Formula & Symmetry & System & Method & Remark & Result & observed \\
\hline
Mg₃HgTe₄ & P4̄3m & - & GLLB-SC & - & calculated lowest direct bandgap 2.133 eV & - \\
Rb₂AuI & P4/mmm & - & PET-OMat-S (machine-learned potential) & - & heat of formation -0.9 eV per atom & - \\
Nb₂C & P3̄m1 & -2.4% uniaxial strain parallel to [0001] & rSCAN & - & near-Fermi-level density of states (DOS, window half-width ≈ 0.2 eV) 0.402 states/eV per atom; average electron speed at the Fermi level 3.329 10⁵ m/s; strain energy Es 10.46 meV/atom; σ (uniaxial, tension positive) -9.827 GPa & - \\
Rb₂HfCl₄Br₂ & I4/m & - & PET-OMat-S+D3(BJ) (machine-learned potential) & - & elastic modulus C44 6.48 GPa; ν_VRH 0.314; polycrystalline P-wave velocity 2.293 km s⁻¹; polycrystalline transverse sound velocity 1.195 km s⁻¹; ΘD (elastic) 127.1 K & - \\
CaPt₃B & P4mm & - & SevenNet-l3i5 (machine-learned potential) & - & elastic modulus C44 5.24 GPa; ν_VRH 0.428 & - \\
BaLa₂InN & P4/mmm & - & hybrid DFT (HSE06) & - & near-Fermi-level density of states (DOS, window half-width ≈ 0.2 eV) 0.469 states/eV per atom; isotropic shear modulus μ (Hill approximation) 34.75 GPa; Young's modulus (Voigt–Reuss–Hill average) 86.11 GPa; elastic modulus C11 102.7 GPa; elastic modulus C12 47.69 GPa; elastic modulus C13 23.51 GPa & - \\
Ti₂Pd₂GeSi & R3m & +2.4% biaxial strain in (0001), no Poisson relaxation & DFT (r2SCAN) & - & average nearest-neighbour interatomic distance 2.557 Å; shortest Pd nearest-neighbour distance 2.526 Å; distance from palladium to the furthest atom in its first coordination sphere 2.609 Å & - \\
Mn₂Ge & P6₃/mmc & - & HSE12 & - & near-Fermi-level density of states (DOS, window half-width ≈ 0.2 eV) 0.473 states/eV per atom; spin polarisation in the vicinity of the Fermi level -41.21 %; largest on-site spin moment 4.451 Bohr magnetons & - \\
B4P2AsSb & P-4m2 & - & DFT (PBEsol) & - & polycrystalline transverse sound velocity 5.207 km s⁻¹; ΘD (elastic) 716.1 K & - \\
ScRuCo₂C & P4/mmm & - & PBEsol+DMFT & - & largest screened d-shell local moment in the paramagnetic phase 0.345 Bohr magnetons; max. instantaneous d moment 1.486 Bohr magnetons; quasiparticle mass renormalization 1.709 & - \\
VPd₂Ag & P4/mmm & - & DFT (PBEsol) & - & cell volume per atom 15 Å^3/atom & - \\
ZnWF6 & P312 & - & MS-PBEl & - & cell volume per atom 13 Å^3/atom & - \\
Na₂CdSe₂ & P3m1 & - & DFT (PBEsol) & - & lowest zone-centre optic mode frequency (negative when imaginary) 69.12 cm^-1; orientation-averaged phonon thermal conductivity at 300 K 1.281 W/(m·K); in-plane (⊥ c) lattice thermal conductivity at 300 K 1.486 W/(m·K); κph ∥ c at 300 K 0.871 W/(m·K); average κL at 300 K (isotopically pure) 1.288 W/(m·K) & - \\
stannite-type Cu₂ZnSnSe₄ & - & -1.6% uniaxial strain parallel to [110] & DFT (PBEsol) & without LO-TO splitting & highest phonon wavenumber at q = 0 (without LO–TO splitting) 225 cm^-1 & unstrained Cu2ZnSnSe4 (I-4): highest zone-centre phonon = 236 cm⁻¹ (powder, Raman) \\
Sr₂GeO₄ & I4/mmm & +2% (001) biaxial strain & DFT (PBEsol) & without LO-TO splitting & highest phonon wavenumber at q = 0 (without LO–TO splitting) 574 cm^-1 & - \\
LiAgSe & F4̄3m & - & SCAN0 & - & cell volume per atom 19 Å^3/atom & - \\